An ultrathin sheet of CuAsF<sub>5</sub> in C2/c (2L) was studied in HSE06+D3 (remark: not the ground state), where its largest spin moment on one atom equals 0.829 μB.
Al<sub>2</sub>PbO<sub>4</sub> in Ama2 was studied in SevenNet-l3i5 (machine-learned potential), where its energy of formation equals -2.5 eV per atom.
An ultrathin sheet of WSSe was studied in GGA-PBEsol, where its electron affinity equals 3.7 eV.
Within GGA-PBEsol, Zn<sub>2</sub>HgSSe<sub>2</sub> in Imm2 is found to have a bulk modulus of 64 GPa.
The (010) face of AlNiCa in Pbcm (t<sub>film</sub> = 7.5 Å) was studied in HSE, where its theoretical band gap equals 0.0 eV.
A neutral Sr interstitial in NaSrCuF6 in P312 (27-atom cell) was studied in HSE, where its theoretical gap between filled and empty levels equals 2.820 eV, its net spin moment of the cell equals 4 μB and its largest spin moment on one atom equals 1.221 μB.
Within r²SCAN, neutral V<sub>Zr</sub> in GaPtZrLi in F-43m (32-site supercell) is found to have a mean outward shift of the defect site's first shell of neighbours of -0.471 Å and a largest shift of a host atom of 1.016 Å.
Within LDA, MgZnIn2Si2N6 in P1 is found to have a theoretical band gap of 2.1 eV.
Within PET-MAD-S 1.6 (machine-learned potential), the (001) face of NbK<sub>2</sub>Cl<sub>2</sub>Br<sub>4</sub> in C2/m (t<sub>film</sub> = 11.8 Å) is found to have a surface energy of 0.1 J/m².
Within MACE-MPA-0 (machine-learned potential), CoRh<sub>4</sub>V<sub>4</sub> in I4/mmm (remark: without LO-TO splitting) is found to have a top optical phonon of 223 cm⁻¹.
Within GGA-PBEsol, the (110) face of GaCoFeTi in F-43m (t<sub>film</sub> = 8.1 Å) is found to have a theoretical band gap of 0.0 eV.
O substituting for N in Ca2Fe2Ge2N in C2/m (1 in 4) was studied in r2SCAN+rVV10 (remark: doubtful: it includes the strain energy of another functional's geometry), where its substitution energy equals -3.5 eV.
Within HLE17, Sb<sub>Ir</sub> in A15 IrV<sub>3</sub> (substituted fraction x = 1/8) is found to have a density of states within about 0.4 eV of the Fermi level of 1.050 states/eV per atom.
Within PET-OMAD-S (machine-learned potential), Au<sub>2</sub>VNb<sub>2</sub> in I4/mmm is found to have a bulk modulus of 186 GPa.
SrAgCu2 in R3m was studied in MS0 (remark: doubtful: it includes the strain energy of another functional's geometry), where its energy of formation equals -0.1 eV per atom.
Within rev-vdW-DF2, Mo<sub>Ti</sub> in NbTiSi in P31m (substituted fraction x = 1/9) is found to have a density of states within about 0.4 eV of the Fermi level of 0.790 states/eV per atom.
Within HSE, Ti<sub>Bi</sub> (site 2 of 3) in Bi<sub>2</sub>S<sub>3</sub> in P-1 (substituted fraction x = 1/12) is found to have a theoretical gap between filled and empty levels of 1.257 eV, a net spin moment of the cell of 1 μB and a largest spin moment on one atom of 0.880 μB.
alpha-HGaO<sub>2</sub> was studied in HSE12, where its theoretical smallest direct gap equals 6.023 eV. As measured, HGaO2 (Pnma) has a band gap of 4.9 eV (nanostructure, UV-vis absorption).
Within PBEsol+DMFT, Mn7Fe in Fm-3m is found to have a largest lasting moment of a d shell in the paramagnet of 0.604 μB and a largest instantaneous moment of a d shell of 2.104 μB.
Within r2SCAN+rVV10, B<sub>N</sub> in hexagonal WN in P-6m2 (substituted fraction x = 1/18) is found to have a substitution energy of -1.4 eV.
BiPd<sub>2</sub>Ca<sub>2</sub> in C2/c was studied in GGA-PBEsol, where its energy of formation equals -0.7 eV per atom.
The (010) surface of VHf3NbC5 in Imm2 (6.7 Å film) was studied in HSE, where its work function equals 3.6 eV.
The (010) face of Al<sub>5</sub>As<sub>3</sub>Sb<sub>2</sub> in Cm (t<sub>film</sub> = 4.2 Å) was studied in HSEsol, where its theoretical smallest direct gap equals 2.464 eV.
FeNaP in P4/nmm was studied in HSE (remark: doubtful: it includes the strain energy of another functional's geometry), where its energy of formation equals 0.0 eV per atom.